According to DFT-PBEsol, orthorhombic Ti₄N₃ (space group Cmmm) (remark: without LO-TO splitting) has a highest zone-center phonon frequency of 644 cm-1. At the DFT-r2SCAN level, zinc-blende ZnTe (remark: without LO-TO splitting) shows a highest zone-center phonon frequency of 176 cm-1. In experiments on it, the highest zone-centre phonon is 176.8 cm⁻¹ (inelastic neutron scattering at room temperature). According to DFT-r2SCAN, orthorhombic MoTa₃ (space group Immm) (remark: without LO-TO splitting) has a highest zone-center phonon frequency of 213 cm-1. At the HISS level, cubic NiSi₂ (space group Fm3̄m) ([110]–[001] shear strain: +2.25%) (remark: without LO-TO splitting) shows a highest zone-center phonon frequency of 356 cm-1. According to PET-OMAD-S (machine-learned potential), tetragonal ZrSi₄C₅ (space group I4̄) (constrained to the TiSi₄C₅ lattice) (remark: without LO-TO splitting) has a highest zone-center phonon frequency of 824 cm-1. According to DFT-PBEsol, LaNiGa (space group P-6m2) (remark: without LO-TO splitting) has a highest zone-center phonon frequency of 209 cm-1. At the DFT-PBEsol level, orthorhombic HgCs₂ClBr₃ (space group Immm) (remark: without LO-TO splitting) shows a highest zone-center phonon frequency of 186 cm-1. At the DFT-r2SCAN level, ScPtRh2 (space group P4/mmm) (at 10 GPa) (remark: without LO-TO splitting) shows a highest zone-center phonon frequency of 264 cm-1. At the DFT-PBEsol level, rhombohedral ordered Mg₀.₂Cd₀.₈S₀.₄Te₀.₆ (space group R3m) (remark: without LO-TO splitting) shows a highest zone-center phonon frequency of 357 cm-1. At the DFT-r2SCAN level, PtSi (space group C2/m) (remark: without LO-TO splitting) shows a highest zone-center phonon frequency of 358 cm-1. According to DFT-HSE06, SrAuSn2Si (space group I4mm) (remark: without LO-TO splitting) has a highest zone-center phonon frequency of 327 cm-1. According to SevenNet-0 (machine-learned potential), tetragonal RuSrP (space group P4/nmm) (-1.6% biaxial strain parallel to (001)) (remark: without LO-TO splitting) has a highest zone-center phonon frequency of 353 cm-1.